First-principles data

[LDA] ScGd in Pm-3m, in the unit cell of AgGd: DOS near E_F (about ±0.2 eV) = 1.358 states/eV per atom, avg. Fermi velocity v_F = 3.335 10⁵ m/s, spin polarisation near the Fermi level = 1.69 %, maximum site-projected spin moment = 6.839 Bohr magnetons
[SCAN] 3R-TaS2: DOS near E_F (about ±0.2 eV) = 0.706 states/eV per atom, avg. Fermi velocity v_F = 2.855 10⁵ m/s
[revPBE] Ti2IrNi in Fm-3m: DOS near E_F (about ±0.2 eV) = 0.973 states/eV per atom, avg. Fermi velocity v_F = 3.136 10⁵ m/s
[PBEsol] Co5Pt2Cu in P3m1, +0.5% (0001) biaxial strain: DOS near E_F (about ±0.2 eV) = 0.895 states/eV per atom, spin polarisation near the Fermi level = -61.58 %, maximum site-projected spin moment = 1.856 Bohr magnetons, mean in-plane normal stress in the tension-positive convention = 2.367 GPa
[PBEsol] Ta4OsFe2Ir in R-3m, -1.2% [0001] uniaxial strain: DOS near E_F (about ±0.2 eV) = 0.828 states/eV per atom, spin polarisation near the Fermi level = 27.99 %, maximum site-projected spin moment = 1.698 Bohr magnetons, E_strain = 1.606 meV/atom, tension-positive uniaxial stress = -2.931 GPa
[PBE+D3(BJ)] δ-AuSn: DOS near E_F (about ±0.2 eV) = 0.324 states/eV per atom, avg. Fermi velocity v_F = 11.39 10⁵ m/s
[revPBE] LaZn in Pm-3m: DOS near E_F (about ±0.2 eV) = 1.078 states/eV per atom, avg. Fermi velocity v_F = 3.756 10⁵ m/s
[optB88-vdW] Ag4SbAs in P4mm: DOS near E_F (about ±0.2 eV) = 0.440 states/eV per atom
[LDA] CuAlPBr, isolated sheet, under an in-plane biaxial strain of +1%: DOS near E_F (about ±0.2 eV) = 0.578 states/eV per atom, E_strain = 0.000 meV/atom, average in-plane stress σ_2D (+ tensile, − compressive) = 0.373 N/m
[WC] Mn2Co2N in P4/mmm, +2% (110) biaxial strain: DOS near E_F (about ±0.2 eV) = 1.253 states/eV per atom, spin polarisation near the Fermi level = -11.21 %, maximum site-projected spin moment = 1.875 Bohr magnetons
[r2SCAN] bcc Ru: DOS near E_F (about ±0.2 eV) = 1.882 states/eV per atom, avg. Fermi velocity v_F = 3.830 10⁵ m/s
[PW91] Nb in Fm-3m: DOS near E_F (about ±0.2 eV) = 1.546 states/eV per atom, avg. Fermi velocity v_F = 4.896 10⁵ m/s
[PBEsol] NiSi2 in I4/mcm, +2.4% (001) biaxial strain: DOS near E_F (about ±0.2 eV) = 0.342 states/eV per atom, E_strain = 16.06 meV/atom, mean in-plane normal stress in the tension-positive convention = 8.426 GPa
[PBE] PdNiSi2 in Pmn21, +2.4% uniaxial strain along [010], other dimensions held: DOS near E_F (about ±0.2 eV) = 0.263 states/eV per atom
[PBE] PtNiAl3 in P3m1, +1.6% [1-100] uniaxial strain: DOS near E_F (about ±0.2 eV) = 0.219 states/eV per atom, E_strain = 2.057 meV/atom, tension-positive uniaxial stress = 2.734 GPa
[PBEsol] NbTiN2 in P-6m2, in the unit cell of HfTiN2: DOS near E_F (about ±0.2 eV) = 0.536 states/eV per atom, avg. Fermi velocity v_F = 3.631 10⁵ m/s, Drude plasma energy ħω_p averaged over directions = 4.585 eV, Drude plasma frequency for light polarized in the basal plane = 3.512 eV, unscreened plasma frequency along c = 6.197 eV, ρ × λ (directional average) = 9.177 10⁻¹⁶ Ω m²; vs lab value: Ti0.5Nb0.5N (alloy, Fm-3m): plasma energy 8.57 eV (film, ellipsometry), plasma energy 8.67 eV (film, ellipsometry)
[WC] VMoN2 in P-3m1, -3% (0001) biaxial strain: DOS near E_F (about ±0.2 eV) = 0.434 states/eV per atom, avg. Fermi velocity v_F = 5.428 10⁵ m/s, E_strain = 41.14 meV/atom, mean in-plane normal stress in the tension-positive convention = -25.06 GPa
[revPBE] ZrTi2MoN4 in R3m: DOS near E_F (about ±0.2 eV) = 0.466 states/eV per atom
[PBEsol] NiSb in Fm-3m: DOS near E_F (about ±0.2 eV) = 0.629 states/eV per atom, avg. Fermi velocity v_F = 8.904 10⁵ m/s, relative energy E_rel (reference: P63/mmc structure) = 291.9 meV/atom
[r²SCAN+rVV10] SbTaP2I2 in P-6m2, on the lattice of SbTaAs2I2: DOS near E_F (about ±0.2 eV) = 0.490 states/eV per atom
[PBEsol] Cd3SnS2Te2 in P4/mmm, at 2 gigapascals: DOS near E_F (about ±0.2 eV) = 0.183 states/eV per atom
[vdW-DF] NbSi2 in Cmcm, on the lattice of ZrSi2: DOS near E_F (about ±0.2 eV) = 0.500 states/eV per atom
[WC] CoAuSn4 in C2/m: DOS near E_F (about ±0.2 eV) = 0.587 states/eV per atom, spin polarisation near the Fermi level = -3.02 %, maximum site-projected spin moment = 0.609 Bohr magnetons
[PBE] TaNbCo6 in P-6m2: DOS near E_F (about ±0.2 eV) = 0.989 states/eV per atom